First-principles data

Calculations on PbMgF$_6$ (R$\bar{3}$) with HSE06 yield a calculated min. direct gap of 5.49 eV and a bandgap calculated with spin–orbit coupling (SOC) of 5.44 eV.
With HSE06, we obtain for Ho$_3$GaS$_6$ (Cmc2$_1$) (remark: 4f levels left out) a calculated min. direct gap of 3.04 eV. Experimentally, it has a band gap of 3.03 eV (powder, optical absorption edge).
Calculations on MgGa$_2$SnN$_4$ (I$\bar{4}$2m) with HSE06 yield a calculated min. direct gap of 2.40 eV and a bandgap calculated with spin–orbit coupling (SOC) of 2.40 eV.
Calculations on CdCl$_2$ (R$\bar{3}$m) with HSE06 yield a calculated min. direct gap of 5.13 eV. In the lab, it shows a band gap of 6.4 eV (single crystal, near-normal-incidence reflectance).